According to optPBE-vdW, PbSnZn2Sb4 in I-4, tetragonal has a density of electronic states g(E) within roughly 0.2 eV on either side of the Fermi level of 0.104 states/eV per atom.
At the DFT-r2SCAN level, WNb in Fd-3m, cubic (-1% [001] uniaxial strain) shows a volume of 17 Å3/atom.
At the SevenNet-l3i5 (machine-learned potential) level, SnCoLa3 in Pm-3m, cubic (+1.6% equibiaxial strain in (111), other strain components zero) shows an energy difference ΔE with respect to the unstrained lattice of 4.800 meV/atom and an average of the two in-plane principal stresses (tension taken as positive) of 1.497 GPa.
According to HSEsol, Ta2ZrC in Cmmm, orthorhombic has a calculated band gap E_g of 0.0 eV.
According to DFT-PBEsol, Li3Te in Pm-3m (on the lattice of Ag3Te) has a mean distance to the closest neighbouring atom of 3.003 angstrom and an average distance from the Li site to its 12 nearest neighbors of 3.003 angstrom.
At the MGGAC level, D023 InPd3 (-1% [001] uniaxial strain) shows a density of electronic states g(E) within roughly 0.2 eV on either side of the Fermi level of 0.276 states/eV per atom.
At the MS1 level, cesium zirconium chloride in P-3m1, trigonal shows a volume of 33 Å3/atom. Experimentally, Cs2ZrCl6 (Fm-3m) has a volume of 31.31 Å³/atom (diffraction).
According to DFT-r2SCAN, CaMg2Al6C6 in P-31m has an E_form of -0.3 eV/atom.
At the SCAN level, AgGa3As2Se2 in P-4m2 (+1.2% biaxial strain in the (110) plane) shows a calculated lowest direct bandgap of 0.165 eV.
According to AM05, PbHgS2 in P-4m2, tetragonal (remark: doubtful) has a hole effective mass (harmonic mean over directions) of 1.039 m0.
At the r2SCAN+SOC level, Ag2CuSc in P4mm, tetragonal shows an E_form of -0.1 eV/atom.
According to DFT-r2SCAN, Al2SSeTe in Cm has a theoretical density of 3.623 g/cm³, a mean distance to the closest neighbouring atom of 2.367 angstrom, an a of 12.83 angstrom, a unit cell dimension b of 3.925 angstrom, a lattice constant c of 5.823 angstrom and a conventional unit-cell parameter β of 113.9 °.